Calculated properties

r2SCAN predicts that AlAsO3 (space group R-3) has a ΔHf of -2.29 eV atom⁻¹.

r2SCAN gives Heusler Rh2MnPb a site magnetic moment (max.) of 4.08 Bohr magnetons, a spontaneous magnetization of 0.91 T and a magnitude of the spin polarization at the Fermi level of 58 %. In the lab, it shows a saturation moment per atom of 1.03 μB (saturation magnetisation).

HSE06 gives HfGeO4 (space group I4_1/amd, No. 141) a calculated electronic band gap of 6.19 eV.

r²SCAN+DMFT at 600 K with a fixed double counting, paramagnetic predicts that TaMn2B4 (space group Immm) has an energy gap from paramagnetic DMFT of 0.0 eV, a maximum instantaneous local moment along a single axis (DMFT) of 2.35 Bohr magnetons and a largest long-time local moment (z component, paramagnetic DMFT) of 1.52 Bohr magnetons.

r²SCANh predicts that tetragonal Sr2NiWO6 has a calculated electronic band gap of 3.94 eV. Experimentally, it has a band gap of 3.3 eV (powder, UV-vis diffuse reflectance).

r2SCAN predicts that CsCO2F (space group P21/m) has a volume per atom of 21.7 Å³/atom.

r2SCAN gives BaZnPF (space group P4/nmm, No. 129) a volume per atom of 20.4 Å³/atom. When it is measured, the volume is 20.42 Å³/atom (293 K, diffraction).

r²SCAN+U gives MnSnF4 (space group P-1, No. 2) an elastic shear modulus of 24 GPa and a Young's modulus of elasticity of 55 GPa.

HSE06 predicts that SrMg2Sb2 (space group P-3m1, No. 164) has a calculated min. direct gap of 2.18 eV.

r2SCAN gives NiAl3 (space group Pnma) a net spin moment of 0.00 μB/atom.

r2SCAN gives Li3VO4 (space group Pmn2_1, No. 31) a theoretical density of 2.69 g/cm³ and an E_coh per atom of 5.15 eV atom⁻¹.

PBEsol+DMFT at 600 K with U = 7.7 eV, no U on the anions and a fixed double counting, paramagnetic predicts that Ni4Sb (space group I4/m, No. 87) (u: 7.7, double counting: fixed, bands: pbesol, kelvin: 600) has an energy gap from paramagnetic DMFT of 0.0 eV, a DMFT mass renormalization of 1.47, a Sommerfeld constant per formula unit calculated within DMFT of 13.2 mJ/(mol K²), a largest long-time local moment (z component, paramagnetic DMFT) of 0.10 Bohr magnetons and a maximum instantaneous local moment along a single axis (DMFT) of 0.97 Bohr magnetons.

the RPA on the bulk modulus (on r²SCAN's orbitals) gives half-Heusler TiNiSb a bulk modulus K calculated within the RPA of 127 GPa.

r2SCAN gives CrZrN2 (space group Pnma) a site magnetic moment (max.) of 2.20 Bohr magnetons, a spontaneous magnetization of 0.00 T, a magnitude of the spin polarization at the Fermi level of 0.00 % and an energy of the lowest non-ferromagnetic order relative to the ferromagnetic state of -249 meV per magnetic atom.

r2SCAN predicts that double perovskite Ba2CaMoO6 has a bulk modulus of 123 GPa.

r2SCAN predicts that the (211) surface of C15 ZrMo2 (space group Fd-3m) has an electron work function of 3.79 eV.

r2SCAN gives the (110) surface of CrIn4 (space group Im-3m) an electron work function of 3.84 eV.

r2SCAN predicts that Ti6TlSb (space group Amm2, No. 38) has a theoretical density of 7.04 g/cm³, an energy above the convex hull of competing phases of 15 meV per atom, an E_coh per atom of 4.34 eV atom⁻¹ and a DOS(EF) of 0.78 per eV per atom.

r²SCAN+DMFT on the frontier bands at 600 K predicts that pyrochlore Lu2V2O7 has an instantaneous local moment √⟨m_z²⟩ from DMFT for the frontier bands of 1 Bohr magnetons.

AFQMC on cohesion (with the RPA's size correction) gives AgCd2AlTe4 (space group I-42m) an atomisation energy per atom calculated with AFQMC of 2.77 eV atom⁻¹ and a correlation fraction of the cohesive energy (E_coh^corr/E_coh) of 45 %.

r²SCAN+rVV10 predicts that SrCaSn (space group Pnma) has a volume per atom of 34.5 Å³/atom. When it is measured, the volume is 35.12 Å³/atom (diffraction).

r2SCAN predicts that NiCoS4 (space group P2_1/c, No. 14) has an elastic shear modulus of 70 GPa and a Young's modulus of elasticity of 171 GPa.

r2SCAN predicts that berlinite-type GaPO4 has a volume per atom of 12.8 Å³/atom. Measurements on GaPO4 (P3121) find a volume of 12.60 Å³/atom (173 K, diffraction).

r2SCAN gives TiW3 (space group Fm-3m, No. 225) a theoretical density of 15.77 g/cm³, an energy above the convex hull of competing phases of 35 meV per atom, an E_coh per atom of 7.19 eV atom⁻¹ and a DOS(EF) of 0.78 per eV per atom.